1. Ag₂InGaTe₂Se₂ (C2): r2SCAN+rVV10 V/N 28.8 Å^3/atom
2. Sr₂Ca₂P₂O (I4/mmm): r2SCAN meta-GGA V/N 23.5 Å^3/atom
3. HgZn₂S₃ (Fdd2): r2SCAN+rVV10 V/N 21.2 Å^3/atom
4. AgIn₅S₈ (Pmma), spin polarisation off: r2SCAN meta-GGA V/N 23.1 Å^3/atom
5. BaTe₄O₉ (C2/c): r2SCAN meta-GGA V/N 17.1 Å^3/atom [experiment: volume 16.88 Å³/atom (293 K, diffraction)]
6. WC-type CrC (P-6m2): r2SCAN meta-GGA V/N 8.2 Å^3/atom
7. MoP (P6̄m2): r2SCAN meta-GGA V/N 14.4 Å^3/atom [experiment: volume 14.35 Å³/atom (diffraction)]
8. SrLa₃MgAlO₈ (Amm2): HSE06 hybrid DFT V/N 13.1 Å^3/atom
9. beta-Co, spin polarisation off: r2SCAN meta-GGA V/N 9.9 Å^3/atom [experiment: Co (Fm-3m): volume 11.13 Å³/atom (291 K, diffraction)]
10. monoclinic FePO₄: r2SCAN+U V/N 13.8 Å^3/atom [experiment: volume 13.69 Å³/atom (295 K, diffraction)]
11. Cu₅Cr₂O₁₀ (P1̄): r2SCAN+U V/N 11.8 Å^3/atom
12. cubic Ca₃N₂: r2SCAN meta-GGA V/N 18.5 Å^3/atom